Task: estimate the r2SCAN result for Hf_Ti[0] in Ti2NbHfO8 [Immm, orthorhombic] (supercell of 36 atoms).
Answer: average nearest-neighbor outward relaxation at the defect site 0.065 Å and maximum host-atom displacement 0.089 Å

Task: estimate the PET-OMat-S (machine-learned potential) result for the (0001) surface of Ni3S2 [R32] (7.0 Å film).
Answer: surface formation energy 1.1 J/m²

Task: estimate the rev-vdW-DF2 result for Ca2SOCl2 [C2, monoclinic].
Answer: computed bandgap energy 1.9 eV

Q: What does r²SCAN+SOC give for As substituting for Si (site 3 of 5) in Si5C [P2/m] (1 in 20)?
A: The electronic density of states near the Fermi level (within about 0.4 eV) is 0.104 states/eV per atom.

Q: What does WC give for Al3NiPt2TiHf2 [Amm2, orthorhombic]?
A: The electronic density of states near the Fermi level (within about 0.4 eV) is 0.471 states/eV per atom.

Task: estimate the r²SCAN+D3(BJ) result for the (001) surface plane of ZnO [Pnma, orthorhombic] (slab thickness = 7.8 Å).
Answer: VBM depth below vacuum 5.4 eV
Experiment gives ZnO (P63mc) an ionisation energy of 7.82 eV (photothreshold).

Q: What does HISS give for tetragonal ZrO2?
A: The computed largest gap near EF is 6.650 eV and the computed E_LUMO − E_HOMO is 6.650 eV.
Experiment gives ZrO2 (P42/nmc) a band gap of 5.8 eV (tetragonal).

Task: estimate the r2SCAN result for the (110) surface plane of CuCo3Nb2 [Ama2, orthorhombic] (slab thickness = 8.5 Å).
Answer: mean nearest-neighbour (NN) spacing 2.442 Å, film thickness t from the outermost nuclear positions 7.647 Å and smallest interatomic separation 2.257 Å

Task: estimate the PBEsol result for BiCd2Sr4Sb3 [Cm, monoclinic].
Answer: electron band mass 0.07 m₀

Q: What does HSE06 give for the (10-10) surface of BaPt2CuGa4 [R-3m] (3.7 Å film)?
A: The work function Φ is 4.0 eV.

Task: estimate the r²SCAN+D3(BJ)+SOC result for the (010) surface plane of Al5PAsSb3 [Imm2, orthorhombic] (slab thickness = 4.2 Å) (remark: doubtful: it includes the strain energy of another functional's geometry).
Answer: surface formation energy 0.7 J/m²

Task: estimate the HSE12 result for a two-dimensional (2D) nanosheet of ZrSe2 [P63mc, hexagonal] (layer count 2).
Answer: computed bandgap energy 1.4 eV
Experimentally, ZrSe2 (P-3m1) has a band gap of 1.1 eV (film, doped, 1 layer, 300 K, ARPES).